First-principles data

Si$_2$C$_3$ in I$\bar{4}$m2, #119, +2.4% uniaxial strain along [001], other dimensions held; DFT-HSE06; calculated band gap: 2.0 eV
intermetallic AuCu$_2$Sn in Ama2, #40; DFT-PBEsol; formation energy: 0.0 eV/atom
cadmium mercury telluride (CdHgTe$_2$) in P3m1, #156, +1.5% biaxial strain in the (0001) plane, other dimensions held; DFT-PBEsol; energy relative to the unstrained cell: 4.134 meV/atom; mean in-plane stress, positive in tension: 1.334 GPa
actinium dihydride in Fm$\bar{3}$m, #225, -0.75% uniaxial strain along [111]; DFT-PBEsol; density of states within about 0.2 eV of the Fermi level: 0.299 states/eV per atom; mean Fermi velocity: 5.707 10⁵ m/s; energy relative to the unstrained cell: 0.352 meV/atom; uniaxial stress, positive in tension: -0.808 GPa
gallium chloride (Ga$_4$Cl$_7$) in R$\bar{3}$m, #166, at 4 GPa; rev-vdW-DF2; mean electron effective mass: 0.54 m_e
wurtzite zinc monoxide in P6$_3$mc, #186, +1.2% uniaxial strain along [0001]; HSEsol; calculated band gap: 2.3 eV; vs experiment: unstrained ZnO (P63mc): band gap 3.3 eV (298 K)
Ga$_4$PAs$_2$Sb in R3m, #160; PET-OMAD-S (machine-learned potential); elastic constant C44: 31.51 GPa
fcc nickel; DFT-PBEsol; elastic constant C44: 148.9 GPa; largest spin moment on one atom: 0.637 μB; vs experiment: C44 124.7 GPa (cubic, single crystal, 298 K), ordered moment 0.6 μB (for Ni, reduced to saturation at 0 K)
intermetallic TaTiRu$_2$ in P4/mmm, #123, +4.5% shear strain between [110] and [001]; rSCAN (remark: doubtful); density of states within about 0.2 eV of the Fermi level: 0.812 states/eV per atom
ThNi2 in Fd-3m; DFT-r2SCAN; density of states within about 0.2 eV of the Fermi level: 0.969 states/eV per atom; shear modulus (Hill average): 42.96 GPa; Young's modulus (Hill average): 116.8 GPa; elastic constant C11: 184.6 GPa; elastic constant C12: 114.7 GPa; elastic constant C44: 49.29 GPa
magnesium scandium platinum silicide (MgScPtSi) in P6$_3$mc, #186, -4.5% uniaxial strain along [1-100]; DFT-PBEsol; calculated band gap: 0.0 eV
sodium magnesium selenide (Na$_2$MgSe$_2$) in Ibam, #72, -1.2% uniaxial strain along [001]; DFT-PBEsol; lowest optical phonon at the zone centre (negative if imaginary): 48.26 cm⁻¹; mean electronic relative permittivity: 4.434; long-wavelength refractive index (mean over directions): 2.106
CoPdGeSi in Pmm2; DFT-PBE; formation energy: -0.3 eV/atom
barium strontium oxide (BaSr$_2$O$_3$) in P$\bar{3}$m1, #164, -3% uniaxial strain along [0001], other dimensions held; GW (G0W0@PBE); calculated smallest direct gap: 4.139 eV
CaGeCrO$_4$ in Pnma, #62; PBE+U; formation energy: -2.5 eV/atom
PbSiBi$_2$ in R3m, #160, on the lattice of PbSiSb2; DFT (LDA); calculated band gap: 0.0 eV